r2SCAN meta-GGA run on tetragonal Li₂MnSnSe₄ (I4̄, tetragonal), +3% equibiaxial strain in (110), other strain components zero finished: average nearest-neighbor distance = 2.578 angstrom, minimum first-shell distance around Li = 2.606 angstrom, distance from lithium to the furthest atom in its first coordination sphere = 2.676 angstrom
r2SCAN meta-GGA run on orthorhombic Sr₂Au₃Ag₄ (Fmmm, orthorhombic), uniaxial [001] strain of -0.75% finished: distance from strontium to the furthest atom in its first coordination sphere = 3.779 angstrom, average strain perpendicular to the loading direction = 0.223 %
r2SCAN meta-GGA run on trigonal PbMnZnF₆ (P312, trigonal), in the BaMnZnF₆ lattice finished: net spin moment = 0.56 Bohr magnetons per atom
MACE-MPA-0 (machine-learned potential) run on hexagonal CsCoBr₃ (P6₃/mmc, hexagonal) finished: formation energy from the elements = -1.08 eV atom⁻¹
r2SCAN meta-GGA run on tetragonal gallium orthovanadate (I4₁/amd, tetragonal) finished: calculated Eg = 3.39 eV
DFT (PBEsol) run on hexagonal Zr₃Ti₃Sn₂Ga (P6̄2m, hexagonal) finished: formation energy from the elements = -0.54 eV atom⁻¹
DFT (PBEsol) run on orthorhombic PdAuIn (Imma, orthorhombic) finished: V/N = 20.3 Å³ per atom
r2SCAN+D3(BJ) run on triclinic C₅H₆N₂O₅ (P1̄, triclinic) finished: V/N = 9.0 Å³ per atom [observed: volume 9.51 Å³/atom (298 K, diffraction)]
LAK run on tetragonal Ta₂Mn (I4/mmm, tetragonal) finished: near-Fermi-level density of states (DOS, window half-width ≈ 0.2 eV) = 0.322 states/eV per atom, average electron speed at the Fermi level = 6.239 10⁵ m/s
r2SCAN meta-GGA run on hexagonal PuNi₅ (P6/mmm, hexagonal), (0001) plane strained biaxially by +1% (remark: doubtful) finished: strain-induced change in total energy = 2.282 meV/atom, average in-plane normal stress (+ tensile, − compressive) = 2.867 GPa
optB88-vdW run on rhombohedral ReSSe (R3m, rhombohedral) finished: near-Fermi-level density of states (DOS, window half-width ≈ 0.2 eV) = 0.975 states/eV per atom, average electron speed at the Fermi level = 2.418 10⁵ m/s
mBJ run on rhombohedral CsClF₆ (R3̄, rhombohedral) finished: median energy of optical transitions = 8.216 eV
r2SCAN meta-GGA run on WRuCu (I4mm), -2% biaxial strain in the (110) plane finished: cell parameter a = 3.125 angstrom, lattice parameter c = 8.230 angstrom, density = 14.40 g/cm^3, average nearest-neighbor distance = 2.567 angstrom, minimum first-shell distance around W = 2.573 angstrom, distance from tungsten to the furthest atom in its first coordination sphere = 3.125 angstrom
r2SCAN+rVV10 run on rhombohedral MgCoNi₃O₈ (R3̄m, rhombohedral), +3% equibiaxial strain in (112̄0), other strain components zero finished: near-Fermi-level density of states (DOS, window half-width ≈ 0.4 eV) = 0.656 states/eV per atom, strain-induced change in total energy = 14.86 meV/atom, average in-plane normal stress (+ tensile, − compressive) = 7.548 GPa
LDA+U run on rhombohedral CrGaF₆ (R3̄, rhombohedral) finished: me* = 2.21 m_e
MACE-MPA-0 (machine-learned potential) run on monoclinic Ba₂YZrO₆ (C2/m, monoclinic) finished: V/N = 16.4 Å³ per atom
DFT (PBEsol) run on anatase titanium(IV) oxide, (001) plane strained biaxially by -2% finished: frequency of the lowest Γ-point optical mode (negative values denote imaginary frequencies) = 144.3 1/cm, average high-frequency dielectric constant = 6.622, polarization-averaged long-wavelength refractive index = 2.573, refractive index difference ne − no = -0.128 [observed: unstrained TiO2 (anatase, I41/amd): electronic permittivity 6.25 (at 600 nm), refractive index 2.55 (powder), size of the birefringence 0.073 (at 589 nm)]
r2SCAN meta-GGA run on CaScSb2 (I4/mmm), +2.4% biaxial strain in the (001) plane finished: near-Fermi-level density of states (DOS, window half-width ≈ 0.2 eV) = 0.668 states/eV per atom, average in-plane normal stress (+ tensile, − compressive) = 1.946 GPa
HSE06 hybrid DFT run on rhombohedral GdAgAl₄Ge₂ (R3̄m, rhombohedral) finished: calculated Eg = 0.00 eV
DFT (PBEsol) run on IrPd2Ge4 (P-1), +2% uniaxial strain along [001] (remark: doubtful: it relaxed to a cell whose proportions differ from the given one's by over 8%) finished: V/N = 16.3 Å³ per atom
PET-OMat-S (machine-learned potential) run on L12 Fe3Ga (Pm-3m), -2.25% uniaxial strain along [111], other dimensions held finished: strain-induced change in total energy = 5.745 meV/atom, uniaxial stress (tension positive) = -6.944 GPa
DFT (PBEsol) run on VFeCoGa (F-43m) finished: near-Fermi-level density of states (DOS, window half-width ≈ 0.4 eV) = 0.866 states/eV per atom, DOS spin polarization near EF = 43.23 %, maximum site-projected spin moment = 0.544 μB
PET-OMat-S (machine-learned potential) run on cubic Ba₂CrNbO₆ (Fm3̄m, cubic), uniaxial [111] strain of +1.6% (remark: not the ground state) finished: V/N = 13.8 Å³ per atom
HISS run on tetragonal Fe₃Ir₄Si (I4/mmm, tetragonal) finished: V/N = 13.2 Å³ per atom
r2SCAN meta-GGA run on rhombohedral CsReCl₆ (R3̄m, rhombohedral), external pressure of 1 GPa finished: V/N = 29.0 Å³ per atom
SCAN run on orthorhombic NiPt₃Te₄ (Fmmm, orthorhombic) finished: near-Fermi-level density of states (DOS, window half-width ≈ 0.2 eV) = 0.151 states/eV per atom
r2SCAN meta-GGA run on Rh7Ag (Fm-3m) finished: ν (Hill average) = 0.289, longitudinal wave velocity of the polycrystalline aggregate = 5.841 km s⁻¹, polycrystalline shear wave velocity = 3.182 km s⁻¹, Debye temperature from elastic constants = 437.4 K
r2SCAN+D4 run on tetragonal BaMgIn₃ (I4̄m2, tetragonal), external pressure of 1 GPa finished: near-Fermi-level density of states (DOS, window half-width ≈ 0.2 eV) = 0.303 states/eV per atom
optPBE-vdW run on rhombohedral TiBi₂FeO₆ (R3, rhombohedral) finished: V/N = 13.1 Å³ per atom
BLYP run on monoclinic AuIn (P2₁/m, monoclinic) (remark: doubtful: it includes the strain energy of another functional's geometry) finished: formation energy from the elements = -0.13 eV atom⁻¹ [observed: AuIn (phase not stated): formation enthalpy -10.8 kcal/mol, or -0.234 eV/atom (298.15 K)]
HSE06 hybrid DFT run on Sn3Ge3Se5Te (P4mm), -0.8% biaxial strain in the (001) plane finished: strain along the (001) plane normal = 0.158 %
mBEEF run on orthorhombic Ti₆Nb₃FeCo₂ (Cmmm, orthorhombic) finished: near-Fermi-level density of states (DOS, window half-width ≈ 0.4 eV) = 0.834 states/eV per atom, DOS spin polarization near EF = 2.52 %, maximum site-projected spin moment = 1.230 μB